DFT results

## WSnO5 in Pm, #6, uniaxial [001] strain of -3.6%
DFT-PBE results
calculated smallest direct gap: 1.249 eV

## PbTiO3 in Amm2, on the lattice of PbZrO3
DFT-PBE results
lowest q = 0 optical phonon frequency ν_opt (minus sign if imaginary): -158.8 cm^-1

## SnHfSeS3, freestanding sheet, uniaxial ΔL/L_0 = +1.6% along the in-plane direction orthogonal to a shortest lattice vector
DFT-PBE results
ionization potential (IP): 6.47 eV

## NaMgAs in P4/nmm, -1.5% biaxial strain in the (001) plane
optB86b-vdW results
calculated energy band gap: 1.10 eV

## AlPS4 in P-42c, #112, under biaxial strain of +3% in the (001) plane
PBE+D3(BJ) results
volume: 23.8 Å3/atom
lab value: unstrained AlPS4 (P222): volume = 23.99 Å³/atom (diffraction)

## 4H-SiC, starting from P63mc structure 1
PET-OMAD-S (machine-learned potential) results
ΔE relative to R3m: 0.23 meV atom⁻¹

## K2IBr in P4/mmm
LAK results
E_form: -1.95 eV/atom

## SnSiO4 in F-43m, #216, lattice fixed to that of TiSiO4
DFT-HSE06 results
calculated smallest direct gap: 5.520 eV

## loellingite FeAs2
PET-MAD-S 1.6 (machine-learned potential) results
bulk modulus B_0: 137 GPa

## NaCl-type KBr
DFT-HSE06 results
calculated energy band gap: 5.72 eV
lab value: band gap = 7.3 eV (threshold of recombination-luminescence excitation)

## W2S3Se in Cm, at 3 GPa
PBE+D3(BJ) results
remark: doubtful
CBM effective mass: 0.46 m_0

## K3BrI2 in P-3m1, #164
WC results
CBM effective mass: 0.35 m_0

## Zr2PbBaO6 in Pmm2, #25, uniaxial [001] strain of -1.5%
vdW-DF results
remark: doubtful
CBM effective mass: 0.69 m_0

## Al3B5N8 in Imm2, #44
rev-vdW-DF2 results
CBM effective mass: 0.80 m_0

## Mn3Ni2AgP3 in Amm2
MACE-MPA-0 (machine-learned potential) results
E_form: -0.29 eV/atom

## Sc2ZnSiO6 in I4/m, #87
DFT (LDA) results
unit cell dimension a: 5.118 Å
lattice parameter c: 7.135 Å
theoretical density: 4.965 g/cm3
mean nearest-neighbour distance: 1.835 Å
shortest center-to-vertex distance in the O coordination polyhedron: 1.695 Å
maximum first-shell O–neighbour separation r_max: 1.873 Å